Simulation summary

hexagonal La2O3 in P-3m1 by r2SCANh => ΔHf -3.71 eV atom⁻¹; vs measured: formation enthalpy -1794.2 kJ/mol (hexagonal)
monoclinic Zr₃GaS₃ in P2₁/m, monoclinic by r2SCAN => volume 21.2 Å³ per atom
tetragonal Au₂Hf in I4/mmm, tetragonal, (110) facet by r2SCAN => surface formation energy 1.20 J/m^2
orthorhombic Cu₂La₃Si₃ in Cmcm, orthorhombic, (010) facet by r2SCAN => surface formation energy 0.81 J/m^2
Nb5S4 in I4/m by r2SCAN => volume 17.3 Å³ per atom
B2 ZnZr, (100) facet by RPBE (remark: on the Zr side of (100), next to Zr) => activation barrier Ea for NH₃(ads) dissociation calculated with the RPBE functional 0.54 eV, NH₃ dissociation TS energy (RPBE) -0.401 eV, final-state energy EFS for NH₃ dissociation (adjacent fragments, RPBE) -2.55 eV
Li2PdSn in Fm-3m by r2SCAN+rVV10 => volumetric mass density 6.64 g/cm^3, cohesive energy per atom 3.23 eV atom⁻¹, N(EF) 0.292 per eV per atom
cubic Ru₄TaHf₃ in Im3̄m, cubic, (211) facet by r2SCAN => surface formation energy 2.56 J/m^2
monoclinic AgSbS₂ in C2/c, monoclinic by r2SCAN => bulk modulus 26 GPa
rhombohedral BiSnCdSb in R3m, rhombohedral by r2SCAN+rVV10 => volumetric mass density 6.45 g/cm^3, decomposition energy ΔEd (compound minus competing phases) 129 meV atom⁻¹, cohesive energy per atom 2.45 eV atom⁻¹, N(EF) 0.28 per eV per atom
orthorhombic InBiBa₂S₅ in Cmc2₁, orthorhombic by HSE06 => volume 27.6 Å³ per atom; vs measured: volume 27.36 Å³/atom (293 K, diffraction)
Th6Mn23-type Fe₂₃Zr₆ by r2SCAN => largest local moment 2.81 Bohr magnetons, spontaneous magnetization 1.45 T, magnitude of the spin polarization at the Fermi level 33 %, FM stabilisation energy against the most favourable competing order 63 meV per magnetic atom
RhSi in P21/c, (001) surface by r2SCAN => surface formation energy 1.66 J/m^2
rhombohedral Na₈Si₇O₁₈ in R3̄m, rhombohedral by r2SCAN+rVV10 => bulk modulus 134 GPa
Pb3SiO8 in P3221 by HSE06 => theoretical band-gap energy 0.19 eV
CoB in Pnma, interstitial He by r2SCAN => binding energy for single-He insertion -6.60 eV, volume change on inserting one He atom 8.8 Å³, M_tot(host cell + one He atom) − M_tot(host cell) 0.23 Bohr magnetons
cubic GeAs₄Te₈ in F4̄3m, cubic by r2SCAN+rVV10 => bulk modulus 32 GPa
pyrochlore Y₂Ge₂O₇ in Fd3̄m, cubic by G0W0 with the Bethe-Salpeter equation (from r2SCAN) => lowest zero-momentum exciton energy EX (G0W0/BSE) 5.74 eV, theoretical electron–hole binding energy counted in the optical gap E_opt 0.26 eV
tetragonal ordered BeGe₀.₅Si₀.₅P₂ in I4̄, tetragonal by the study of doping limits (r2SCAN, against HSE06's band edges) => n-type dopability limit below the conduction-band minimum (CBM) -0.36 eV, p-type pinning level E_pin − E_VBM -0.08 eV, max(n-type doping limit below CBM, p-type doping limit above VBM) -0.08 eV
rhombohedral Sn₃CoLi₂O₈ in R3̄m, rhombohedral by r2SCAN => ΔHf -1.82 eV atom⁻¹
hexagonal TlCsO₂ in P6₃/mmc, hexagonal by r2SCAN, over all directions => electron effective mass 0.35 m₀
gamma-TaON by HSE06 => theoretical band-gap energy 3.40 eV; vs measured: band gap 2.03 eV (powder, optical)
rhombohedral Co₃FeGe in R3̄m, rhombohedral, (101̄7) facet by r2SCAN => surface formation energy 2.09 J/m^2
orthorhombic InBiSe in Pnma, orthorhombic by G₀W₀@r2SCAN => theoretical G0W0 band gap 1.11 eV
YRh5 in P6/mmm, (21-30) surface by r2SCAN => work function φ 4.08 eV
chalcopyrite GaLiTe₂ in I4̄2d, tetragonal by r2SCAN => elongation of the equilibrium crystal shape 1.09, Wulff shape flatness 1, Wulff area ratio A_{hkl}/A_total for the dominant form 47.2 %, average surface energy of the equilibrium crystal shape 0.35 J/m^2, Wadell sphericity of the Wulff polyhedron 0.93
hexagonal CuBaSi in P6₃/mmc, hexagonal by r2SCAN => magnetic moment 0.00 Bohr magnetons per atom
L11 AgPt in R3̄m, rhombohedral by r2SCAN => magnetic moment 0.00 Bohr magnetons per atom
hexagonal Al₇₂ZrLa₂₃ in P6̄m2, hexagonal by r2SCAN => magnetic moment 0.00 Bohr magnetons per atom
B8 MgTe by r2SCAN+rVV10 => theoretical band-gap energy 1.38 eV; vs measured: MgTe (phase not stated): band gap 3.49 eV
orthorhombic ThGe₂ in Cmmm, orthorhombic, (130) facet by PBEsol => work function φ 4.00 eV
Ho2GeSi in Amm2, neutral Si vacancy, Si-rich by r2SCAN => energy of formation 2.41 eV